Simulation summary

PbIBr [P4/nmm] / PBE / computed band-gap energy 1.52 eV
trigonal MoNb3W2 [P3m1], ε_[11-20] = +0.8%, uniaxial / PBE / density of states within about 0.2 eV of the Fermi energy 0.656 states/eV per atom / elastic strain energy 0.630 meV/atom / uniaxial normal stress (compression negative) 1.540 GPa
orthorhombic Ge7La3 [Cmmm] / PET-MAD-S 1.6 (machine-learned potential) / volume per atom 23.4 Å^3/atom
orthorhombic Ba2O6SnTi [Pmm2] / r2SCAN / enthalpy of formation -2.98 eV/atom
orthorhombic O9Pb3Ti2Zr [Cmmm] / PBEsol / volume per atom 12.8 Å^3/atom
AuBiSSe [R3m] / PW91 / volume per atom 23.6 Å^3/atom
tetragonal Cr2FeMn [P4/mmm] / PBE (remark: doubtful) / lowest zone-center optical phonon frequency (negative if imaginary) 147.4 cm^-1
wurtzite AlSb / PBE / volumetric mass density 4.098 g/cc / mean NN distance 2.692 Å / lattice parameter a 4.389 Å / unit cell dimension c 7.227 Å / avg. NN distance at the Sb site (4 neighbors) 2.695 Å [measured: AlSb (F-43m): density = 4.28 g/cm³]
orthorhombic Mn2O4S [Pnma] / PBE+U / volume per atom 14.5 Å^3/atom
LiNbO3-type MgO3Si, ε_[0001] = +1.5%, uniaxial / PBE / lattice parameter a 4.866 Å / unit cell dimension c 12.76 Å / volumetric mass density 3.824 g/cc / mean NN distance 1.820 Å / min. Mg–1NN distance 2.017 Å / longest Mg–neighbour distance in the first coordination sphere 2.130 Å [measured: unstrained MgO3Si (enstatite, Pbca): density = 3.19 g/cm³ (initial density before shock)]
monoclinic Co3GeNi5Si3 [Pm] / PBE / computed band-gap energy 0.00 eV
orthorhombic Ni5Pt [Pmmm] / LDA / density of states within about 0.2 eV of the Fermi energy 1.752 states/eV per atom / DOS spin polarization near E_F -72.36 % / largest local magnetic moment (spin contribution) 0.693 μB
orthorhombic ClHLi2O [Pnma], (001) biaxial strain, ε = +1.2% / HSE06@PBE / computed band-gap energy 6.93 eV
monoclinic GeNbSi5W2 [Cm] / PBE / density of states within about 0.2 eV of the Fermi energy 0.266 states/eV per atom
monoclinic GeO8Si2W [C2/m] / PBE / volume per atom 9.6 Å^3/atom
rhombohedral GaO3Sc [R3c] / HSE06 / computed lowest direct bandgap 5.705 eV
Mn2ZrTiO6 [R3], +0.75% biaxial strain in the (0001) plane / LDA / lattice parameter a 5.219 Å / unit cell dimension c 13.82 Å / volumetric mass density 5.272 g/cc / mean NN distance 1.978 Å / min. Ti–1NN distance 1.898 Å / longest Ti–neighbour distance in the first coordination sphere 2.071 Å
rhombohedral C [R-3m], (0001) biaxial strain, ε = +0.8% / rev-vdW-DF2 / volume per atom 9.2 Å^3/atom [measured: unstrained C (Fd-3m): volume = 5.67 Å³/atom (323 K, diffraction)]
TiSiO4 [F-43m] / PBEsol (remark: doubtful) / directional harmonic mean hole mass ⟨1/m_h*⟩⁻¹ 1.637 mₑ
monoclinic Al8GaInP10 [Cm], at the lattice parameters of InGaAl8As10 / PBE / directional harmonic mean hole mass ⟨1/m_h*⟩⁻¹ 0.300 mₑ
hexagonal AlGdHg [P63/mmc] / PBE / volume per atom 23.3 Å^3/atom
rhombohedral Co3PdSi4 [R3], under 8 GPa / PBEsol / volume per atom 11.0 Å^3/atom
hexagonal Co3Mg4Ni5 [P63/mmc] / PBE / net magnetization 0.42 μB/atom
tetragonal Hf2O10Zr3 [I4/mmm], (001) biaxial strain, ε = +2.4% / MACE-MPA-0 (machine-learned potential) / volume per atom 11.7 Å^3/atom